First-principles data

| Crystal | Symmetry | Method | Result | experimental value |
|---|---|---|---|---|
| helvine (Be3Mn4Si3O12S) | - | vdW-DF2 | B_0 108 GPa | bulk modulus = 111 GPa (helvite, single crystal, single-crystal compression) |
| Aurivillius-phase SrBi2Nb2O9 | Cmc21 | LDA | a-axis length 24.559 angstrom; cell length b 5.486 angstrom; c-axis length 5.482 angstrom | a = 25, b = 5.506, c = 5.506 Å (diffraction, on the paper's own axes) |
| La1 O4 P1 | P21/c | LAK | C33 182 GPa; C44 45.3 GPa; C66 45.0 GPa | - |
| Mg2GeSe4 | Pnma | r2SCAN+D3 | mean atomic volume 24 Å3/atom | - |